{"compound": "ordered In0.4Ga0.4Al0.2As0.8P0.2", "space_group": "No. 8", "method": "PBEsol", "average electron effective mass [m₀]": 0.04}
{"compound": "ordered Ga0.8Al0.2As", "space_group": "No. 160", "method": "PBE", "reciprocal of the direction-averaged inverse hole effective mass [m₀]": 0.066, "G_Hill [GPa]": 40.50, "VRH Young's modulus [GPa]": 99.84, "Poisson's ratio (Hill)": 0.233, "HV (empirical estimate) [GPa]": 6.116}
{"compound": "Nb1 Se3 Te1 W1", "space_group": "No. 6", "system": "As substituting for Te (next to 3 W), 1-in-4 replacement", "method": "rev-vdW-DF2", "remark": "doubtful: it includes the strain energy of another functional's geometry", "ΔE_sub [eV]": 0.79}
{"compound": "zincite (zinc monoxide)", "system": "(10-10) slab, 14.2 Å thick film", "method": "r2SCANh+D4", "EA [eV]": 4.52, "experiment": "electron affinity = 4.6 eV (single crystal, (10-10) face, sputtered and annealed, extrapolated to time zero after annealing, ARUPS)"}
{"compound": "marcasite-type nickel diantimonide", "method": "LDA", "volume [Å³/atom]": 20.4, "experiment": "volume = 20.95 Å³/atom (diffraction)"}
{"compound": "Cs2PdHgI6", "space_group": "I4/mmm", "method": "PBE", "remark": "doubtful", "ε∞ (isotropic average)": 6.447, "direction-averaged n(0)": 2.539}
{"compound": "PbSnTe2", "space_group": "R-3m", "system": "neutral Sn-on-Te antisite, 28-atom cell, from the pure elements", "method": "PBEsol", "remark": "doubtful", "formation energy [eV]": 1.20}
{"compound": "A7 elemental antimony", "system": "neutral O interstitial defect, 32-atom cell, chemical potentials of the pure elements", "method": "PBE", "remark": "doubtful", "formation energy [eV]": -0.89}